First-principles data

At the DFT (PBEsol) level, HfZr$_{2}$CrC$_{4}$ (P$\bar{1}$) (C2/m ordered phase) shows a cell volume per atom of 12 Å³/atom.
At the DFT-LDA level, Ti$_{8}$Mn$_{3}$Ag (P4/mmm) shows a cell volume per atom of 14 Å³/atom.
At the HSE06 hybrid DFT level, KCdPS$_{4}$ (I$\bar{4}$) shows a calculated lowest direct bandgap of 4.245 eV.
According to rVV10, C$_{8}$H$_{6}$N$_{2}$O$_{2}$S$_{4}$ (P$\bar{1}$) (at 1.5 GPa) has a cell volume per atom of 11 Å³/atom. As measured, C8H6N2O2S4 (P-1) at ambient pressure has a volume of 12.81 Å³/atom (298 K, diffraction).
At the DFT (PBEsol) level, SrTiO$_{3}$ (I4/m) (-2% (001) biaxial strain) shows an electron band mass of 1.81 mₑ. Measurements on SrTiO3 (phase not stated) find an electron mass of 5 m_e (1.4e+20 carriers per cm³, 0.3 to 4 K, density-of-states, all ellipsoids, n-type, electronic heat capacity).
At the HSE06 hybrid DFT level, Ta7Ru (Im-3m) shows a formation energy per atom of -0.2 eV per atom.
At the HSE06 hybrid DFT level, InBi (P4/nmm) shows a calculated VBM–CBM gap of 0.0 eV.
At the rMGGAC level, CuY$_{2}$PSe$_{2}$ (I$\bar{4}$m2) shows a calculated VBM–CBM gap of 0.8 eV.
At the r2SCAN meta-GGA level, Rb$_{2}$AsSnH (P2$_{1}$/m) shows a unit-cell parameter a of 6.987 Å, a b-axis length of 4.197 Å, a c-axis length of 11.09 Å, a mass density of 3.813 g/cm^3, an avg. NN distance r$_{NN}$ of 2.420 Å and a ∠(a, c) of the conventional cell of 101.9 deg.
According to optB88-vdW, ZrTaSTe3 (P3m1) (+3% biaxial strain in the (0001) plane) has a cell volume per atom of 28 Å³/atom.
According to BEEF-vdW, CoPtNi3Al3 (Amm2) (remark: doubtful: it includes the strain energy of another functional's geometry) has a formation energy per atom of -0.5 eV per atom.
According to r2SCAN+D3(BJ), C$_{5}$H$_{9}$NO$_{3}$S (P1) has a formation energy per atom of -0.5 eV per atom.
According to PET-OMat-S (machine-learned potential), CrRuFeGa (F-43m) has a wavenumber of the lowest-lying optical phonon at the Brillouin zone centre (negative if imaginary) of 162.5 cm-1.
At the DFT (PBEsol) level, NdCN$_{2}$F (Cmcm) shows a largest atomic spin magnetic moment of 2.840 μ_B.
At the DFT-LDA level, Y2ScAlN4 (C2/m) shows a formation energy per atom of -1.9 eV per atom.
According to PBE+U, SrGd$_{2}$Sc$_{2}$O$_{7}$ (I4/mmm) has a formation energy per atom of -3.7 eV per atom.
At the LAK level, InScO$_{3}$ (R3m) shows an electron band mass of 0.32 mₑ.
According to HSEsol, Ta2W6NbCo (Amm2) has a density of states N(E) averaged over approximately E$_{F}$ ± 0.2 eV of 0.414 states/eV per atom, a spin polarization near the Fermi level of 7.69 % and a largest atomic spin magnetic moment of 2.017 μ_B.
According to PET-OMAD-S (machine-learned potential), PtZn (Pmmn) (on the lattice of PtAg) has a G$_{Hill}$ of 32.52 GPa, an E$_{Hill}$ of 88.96 GPa, a ν$_{H}$ of 0.368, a longitudinal wave velocity of the polycrystalline aggregate of 3.367 km s⁻¹, a polycrystalline shear wave velocity of 1.540 km s⁻¹ and a Θ$_{D}$ (elastic) of 206.0 K.
At the PET-OMat-S (machine-learned potential) level, Ti2Pd2GaSb (Ama2) shows a polycrystalline shear wave velocity of 2.641 km s⁻¹ and a Θ$_{D}$ (elastic) of 330.6 K.
At the BEEF-vdW level, Zn$_{7}$S$_{3}$Te$_{4}$ (R3m) shows a calculated VBM–CBM gap of 0.4 eV.
According to HSE06 hybrid DFT, CaTaNbIr$_{3}$ (I4/mmm) (remark: doubtful: it includes the strain energy of another functional's geometry) has a formation energy per atom of -0.5 eV per atom.
At the r2SCAN meta-GGA level, Nb6Ni7 (R-3m) shows a formation energy per atom of -0.2 eV per atom.
At the r2SCAN meta-GGA level, Cu4Ru2NiAl9 (P4mm) shows a mass density of 5.951 g/cm^3, an avg. NN distance r$_{NN}$ of 2.524 Å, a unit-cell parameter a of 4.206 Å, a c-axis length of 11.96 Å and a mean Cu-site bond distance (CN = 12) of 2.709 Å.